DFT results

formula & space group & case & functional & remark & result & experiment \\
\hline
bismuth oxide (BiO₂) & C2/c & - & GGA-PBEsol & without LO-TO splitting & highest optical phonon frequency at Γ 631 1/cm & - \\
scandium nickel boride (Sc₂Ni₆B) & Fm-3m & +1.6% axial strain in the [110] direction & HSE12s & - & electronic density of states near the Fermi level (within about 0.2 eV) 0.485 states/eV per atom; energy difference ΔE with respect to the unstrained lattice -3.205 meV/atom; axial stress under uniaxial loading (tensile positive) -1.399 GPa & - \\
CaAgAsS₄ & I-4 & I-4 configuration, 100% heteroatomic pairs & HSE & - & volume 28.4 A^3/atom & - \\
CdCr2VO6 & R3 & +2% uniaxial strain along [11-20] & HSE & - & largest atomic spin magnetic moment 2.616 Bohr magnetons & - \\
magnesium zinc cadmium oxide (Mg₄ZnCdO₆) & C2 & - & HSE12 & - & calculated band gap 4.14 eV & - \\
sodium chromium hafnium telluride (NaCrHfTe₄) & Cm & - & DFT-LDA & - & largest atomic spin magnetic moment 3.284 Bohr magnetons & - \\
LaScOS2 & P4/nmm & - & r²SCAN & - & volume 20.4 A^3/atom & - \\
Ti₂N₂S & P-3m1 & - & DFT-LDA & - & electronic density of states near the Fermi level (within about 0.2 eV) 0.059 states/eV per atom & - \\
WAs2 & Cmc21 & - & PET-MAD-S 1.6 (machine-learned potential) & without LO-TO splitting & highest optical phonon frequency at Γ 288 1/cm & - \\
Ga₂CO & R-3m & fixed Al₂CO cell & r²SCAN & - & calculated band gap 0.00 eV & - \\
lanthanum indium selenide (La₅InSe₄) & I4/m & -1% axial strain in the [110] direction & r²SCAN & - & lattice constant c 6.198 Å; ρ_calc 6.265 g/cm³; mean nearest-neighbor separation 3.069 Å; shortest La–neighbor distance in the first coordination shell 3.056 Å; longest La bond length in the first coordination shell 3.164 Å; mean transverse strain ε_trans 0.281 % & - \\
intermetallic AuZn₂Sn & P4/mmm & fixed AuZn₂Ag cell & GGA-PBEsol & doubtful & average band velocity magnitude at E_F 11.61 10⁵ m/s & - \\
BaSrAu3Ge4As & Pmm2 & - & HSE & - & volume 22.4 A^3/atom & - \\
C2ClNO & P-1 & at 1 GPa & rev-vdW-DF2 & - & volume 15.6 A^3/atom & - \\
SiO₂ & Cc & +1.5% isotropic strain within the (001) plane & GGA-PBEsol & - & electron effective mass 0.56 m_e & SiO2 (amorphous): electron mass 0.5 m_e (film, tunnelling effective mass, thermally grown thin oxide, Fowler-Nordheim tunnelling) \\
C₅H₉Cl₄Hg₂NO₂ & P1 & - & HSE06+D3 & - & a-axis lattice constant 7.307 Å; length of lattice vector b 9.529 Å; lattice constant c 10.48 Å; ρ_calc 3.433 g/cm³; mean nearest-neighbor separation 1.421 Å & a = 7.274, b = 9.447, c = 10.477 Å (single crystal, 293 K, single-crystal X-ray diffraction, on the paper's own axes) \\